Simulation summary

rutile (TiO2) (+2.4% (001) biaxial strain) was studied in PBEsol (remark: without LO-TO splitting), where its highest zone-center phonon equals 752 cm-1. In the lab, unstrained TiO2 (rutile, P42/mnm) shows a highest zone-centre phonon of 826 cm⁻¹ (Raman-active B2g mode). Within PBE, MAX-phase V2GaN (-1% [0001] uniaxial strain) is found to have a volume of 11.8 Å³/atom. Within PBE, orthorhombic TiNbMo2 (Imm2) is found to have a volume of 16.4 Å³/atom. trigonal ordered Cd0.25Mg0.75S0.5Se0.5 (P3m1) was studied in SCAN (remark: doubtful: it includes the strain energy of another functional's geometry), where its formation energy equals -1.35 eV/atom. rhombohedral Zn3InScO6 (R3m) (+2% [11-20] uniaxial strain) was studied in PBEsol, where its volume equals 12.5 Å³/atom. Within PBE, tetragonal Zr4CSb4 (I4/mmm) (remark: doubtful: it includes the strain energy of another functional's geometry) is found to have a formation energy of 0.00 eV/atom. fcc Ti was studied in PBEsol, where its bulk modulus equals 117 GPa. Experimentally, Ti (P63/mmc) has a bulk modulus of 105.1 GPa (isothermal). CrTiNbN3 (P3m1) (-1% biaxial strain in the (0001) plane) was studied in PBEsol, where its calculated band gap equals 0.00 eV. trigonal AuInSe2 (P3m1) was studied in SevenNet-0 (machine-learned potential), where its formation energy equals -0.34 eV/atom. rhombohedral HfNbSi2 (R-3m) was studied in PBEsol, where its density of states within about 0.2 eV of the Fermi level equals 0.552 states/eV per atom and its mean Fermi velocity equals 4.094 10⁵ m/s. Ba2ZrTiO6 (P4/mmm) (+2% uniaxial strain along [001], other dimensions held) was studied in rigid-ion Morse (force field), where its energy relative to the unstrained cell equals 4.844 meV/atom and its uniaxial stress, positive in tension equals 5.421 GPa. CdMgSSe (P3m1) was studied in vdW-DF, where its electron effective mass equals 0.16 m_e. Within PBE+D3(BJ), W2Mo2S7Se (P3m1) (+2% biaxial strain in the (0001) plane) is found to have a strain normal to the (0001) plane of -0.659 %. orthorhombic Sr2PdO3 (Immm) (+1.2% (001) biaxial strain) was studied in PBE, where its volume equals 15.8 Å³/atom. As measured, unstrained Sr2PdO3 (Immm) has a volume of 15.10 Å³/atom (diffraction). Within PET-OMat-S (machine-learned potential), cubic AgCu2Al (Fm-3m) is found to have a volume of 14.0 Å³/atom. Sr2SnTiO6 (P4/mmm) was studied in GLLB-SC, where its calculated smallest direct gap equals 4.388 eV. hexagonal MoReS4 (P-6m2) was studied in rev-vdW-DF2, where its density of states within about 0.2 eV of the Fermi level equals 0.608 states/eV per atom. ZrSnTe4 (P-3m1) (+1% biaxial strain in the (0001) plane, other dimensions held) was studied in r²SCAN+rVV10, where its density of states within about 0.2 eV of the Fermi level equals 0.243 states/eV per atom. orthorhombic TiVSi2 (Pmmm) was studied in PW91, where its density of states within about 0.2 eV of the Fermi level equals 0.724 states/eV per atom and its mean Fermi velocity equals 3.680 10⁵ m/s. Within PBEsol, B20 CoGe is found to have a shear modulus (Hill average) of 88.13 GPa, a Young's modulus (Hill average) of 228.6 GPa, an elastic constant C11 of 290.1 GPa, an elastic constant C12 of 136.5 GPa and an elastic constant C44 of 96.62 GPa. Within AM05, Ti4CoAl7 (Imm2) (-3% biaxial strain in the (001) plane) is found to have a density of states within about 0.4 eV of the Fermi level of 0.560 states/eV per atom, an energy relative to the unstrained cell of 22.22 meV/atom and a mean in-plane stress, positive in tension of -8.584 GPa. hexagonal Y5AlAs6 (P-6m2) was studied in PET-MAD-S 1.6+D3(BJ) (machine-learned potential) (remark: without LO-TO splitting), where its highest zone-center phonon equals 257 cm-1. A freestanding sheet of In3AlGa2Se6 (in-plane εxx = εyy = +1.2%) was studied in GLLB-SC, where its electron effective mass equals 0.21 m_e. tetragonal Cs2CdSnBr2Cl4 (I4/mmm) was studied in PET-MAD-S 1.6 (machine-learned potential) (remark: without LO-TO splitting), where its highest zone-center phonon equals 242 cm-1. tetragonal TiNbRu2 (P4/mmm) was studied in PBE, where its bulk modulus equals 225 GPa. Within r2SCAN, Pb3CdTe4 (Imma) is found to have a volume of 33.3 Å³/atom. tetragonal BaPbTi2O6 (P4/mmm) was studied in LAK, where its volume equals 12.8 Å³/atom. tetragonal MgScS2I (I-4m2) (+0.75% (001) biaxial strain) was studied in PBE0, where its calculated smallest direct gap equals 3.898 eV. Within MACE-MPA-0+D3(BJ) (machine-learned potential), orthorhombic ordered Hg0.25Zn0.75S0.5Se0.5 (Amm2) (biaxially strained by +2% in the (010) plane, cell otherwise fixed) is found to have an energy relative to the unstrained cell of 7.978 meV/atom and a mean in-plane stress, positive in tension of 2.685 GPa. tetragonal TlCd (P4/mmm) was studied in PET-OMat-S (machine-learned potential) (remark: doubtful: it relaxed to a cell whose proportions differ from the given one's by over 8%), where its volume equals 28.0 Å³/atom. Within HSEsol, tetragonal LaYGa2O6 (P4/mmm) is found to have a calculated smallest direct gap of 4.934 eV. Within PBEsol, a freestanding sheet of VSe2 is found to have a spin polarisation near the Fermi level of -11.19 %.